* CdSe, (110) surface slab, ~9 Å thick, outermost Se replaced by Te: GGA-PBEsol ionization energy 5.21 eV
* SnSi2Ge3 (Imm2, no. 44): HSE06@PBE calculated band gap 0.75 eV
* Cd4P6ICl (C2): GGA-PBE volume 24.1 Å³/atom
* TiInO3 (R3c, no. 161): revPBE density of states within about 0.4 eV of the Fermi level 0.430 states/eV per atom
* RuIrNiCu (Pmm2, no. 25): GGA-PBE bulk modulus 238 GPa
* Fe2PCl (P4mm, no. 99), 2D sheet, 4 layers thick: LDA (remark: doubtful) density of states within about 0.2 eV of the Fermi level 0.754 states/eV per atom
* ZrTiSi2 (100) surface (Pmn21, no. 31), film thickness 7.5 Å: r²SCAN work function 3.70 eV
* In2GaAs2Sb (Imm2), (010) surface, 19.6 Å film: GGA-PBE ionization energy 4.54 eV
* CdMgSSe (11-20) surface (R3m, no. 160), film thickness 4.2 Å: HSE06@PBE calculated smallest direct gap 3.538 eV
* Pb5S4Se (100) surface (C2/m, no. 12), film thickness 6.2 Å: r²SCAN calculated band gap 0.92 eV
* Zr2AlN (P63/mmc, no. 194), Ge replacing Al, 25% Ge doping: r²SCAN density of states within about 0.4 eV of the Fermi level 0.376 states/eV per atom
* ThCr2Si2 (I4/mmm), Ta substituting for Th, 1 in 5: r²SCAN density of states within about 0.4 eV of the Fermi level 0.554 states/eV per atom, net spin moment of the cell 0.000 μB, largest spin moment on one atom 2.689 μB
* HfZrS4 (P2/m, no. 10), neutral native S interstitial, 24 atoms per supercell, pure elements as reference: LDA (remark: doubtful: it includes the strain energy of another functional's geometry) formation energy 0.68 eV
* B2Nb2S7O (Cm, no. 8): GGA-PBEsol energy of mixing from BNbO4 and BNbS4 in the I41/amd structure 103.7 meV/atom
* orthorhombic GeS, 2D sheet, 3 layers thick: rev-vdW-DF2 electron affinity 3.77 eV; vs observed: GeS (Pnma): electron affinity 4.11 eV (photoemission ionisation energy minus band gap)
* Al (110) surface (Fm-3m, no. 225), film thickness 12.8 Å: GGA-PBEsol mean distance to the nearest neighbour 2.808 Å, distance between the film's outermost nuclei 11.33 Å, shortest distance between two atoms 2.795 Å